Calculated properties

HSE12 run on iron metagermanate clinopyroxene in #15, (001) facet, 10.0-Å-thick slab (remark: doubtful: this k-mesh is coarse for a metal) finished: E_vac − E_VBM = 6.42 eV
r2SCAN+D3(BJ) run on Hf3 S10 Ti2, isolated sheet finished: E_vac − E_VBM = 6.46 eV
HSE run on Ba2 Li1 O6 Ru1 in #225, (110) facet, 5.6-Å-thick slab finished: E_vac − E_VBM = 5.93 eV
HSE run on Cd4 S1 Te4 Zn1 in #160, (11-20) facet, 4.4-Å-thick slab finished: E_vac − E_VBM = 6.00 eV
r²SCAN run on B4P2AsSb in R3m, (11-20) surface, 6.7 Å film finished: E_vac − E_VBM = 5.35 eV
mTASK run on Na1 Rh1 S2 in #164, (11-20) facet, 7.2-Å-thick slab finished: E_vac − E_VBM = 4.39 eV
GGA-PBEsol run on As1 Br6 Cd1 Tl1 in #149, (11-20) facet, 10.4-Å-thick slab finished: E_vac − E_VBM = 6.63 eV
HSE run on As1 Ga2 In1 N2 in #156, (11-20) facet, 3.6-Å-thick slab finished: E_vac − E_VBM = 5.98 eV
HSE run on P2 Sr1 Zn2 in #139, (101) facet, 11.2-Å-thick slab finished: E_vac − E_VBM = 5.10 eV [observed: P2 Sr1 Zn2 (P-3m1): ionisation energy = 5 eV (powder, photoelectron yield spectroscopy)]
HISS run on Cd5 S1 Te4 in #44, (100) facet, 9.0-Å-thick slab finished: E_vac − E_VBM = 6.20 eV
HISS run on titanium(II) selenide (TiSe) in #187, (11-20) facet, 6.7-Å-thick slab finished: E_vac − E_VBM = 4.11 eV
MGGAC run on lanthanum(III) oxide (La2O3) in #167, (0001) facet, 10.3-Å-thick slab finished: E_vac − E_VBM = 3.03 eV